Eu2Mo2Ni15 in R-3m was studied in PBE+U, where its net magnetic moment equals 0.53 μB/atom.
Na6Li2Fe5O10 in Cm was studied in PBE+U, where its net magnetic moment equals 0.78 μB/atom.
As measured, Fe3O4 (Fd-3m) at ambient pressure has a saturation moment per atom of 0.586 μB (approximate). Within PBE, magnetite (Fe3O4) in Fd-3m (at 6 GPa) is found to have a net magnetic moment of 0.57 μB/atom.
Within PBE, AsFeNi2O6 in R3 is found to have a net magnetic moment of 0.50 μB/atom.
Within revPBE, FeCoF4 in Cmmm (uniaxial strain ∥ [010]: -2.4%) is found to have a net magnetic moment of 0.21 μB/atom.
Within r2SCAN, NbMo2ReS8 in P-6m2 (biaxial ε_∥ = -1%, (0001) plane) is found to have a net magnetic moment of 0.04 μB/atom.
CdMnTe2 in Cm (+1.5% uniaxial strain along [100]) was studied in HSE06, where its net magnetic moment equals 0.00 μB/atom.
CuZrWO6 in P42nm (+2% biaxial strain in the (110) plane) was studied in PBEsol (remark: doubtful), where its net magnetic moment equals 0.11 μB/atom.
Within PBEsol, stannite-type Cu2MnSnSe4 (in the Cu2HgSnSe4 lattice) is found to have a net magnetic moment of 0.60 μB/atom.
Measurements on LaCrGe3 (P63/mmc) find a saturation moment per atom of 0.25 μB (hexagonal). LaCrGe3 in P63/mmc was studied in PBEsol, where its net magnetic moment equals 0.27 μB/atom.
Within LDA, VMoSe3S in P3m1 is found to have a net magnetic moment of 0.07 μB/atom.
RuNiCu2 in Cm (biaxial ε_∥ = +2%, (100) plane) was studied in r2SCAN, where its net magnetic moment equals 0.30 μB/atom.
In the lab, BiFeO3 (perovskite) shows a saturation moment per atom of 0.01 μB (in a saturating field, 5 K, weak ferromagnetism of canted antiferromagnet, epitaxial film, SQUID magnetometry). Within LDA+U, BiFeO3 in R3c (biaxial ε_∥ = +0.5%, (0001) plane) (remark: not the ground state) is found to have a net magnetic moment of 1.00 μB/atom.
Experimentally, unstrained Ni0.75Mn0.25 (Pm-3m) has a saturation moment per atom of 1.02 μB (atomically ordered). Cu3Au-type Ni3Mn (biaxial ε_∥ = +1%, (111) plane) was studied in PBE, where its net magnetic moment equals 1.16 μB/atom.
MnNiPI in P3m1 was studied in r2SCAN (remark: doubtful), where its net magnetic moment equals 0.76 μB/atom.
In experiments on Fe3N (P6322), the saturation moment per atom is 1.51 μB (average per Fe atom). ε-Fe3N was studied in PBEsol, where its net magnetic moment equals 1.45 μB/atom.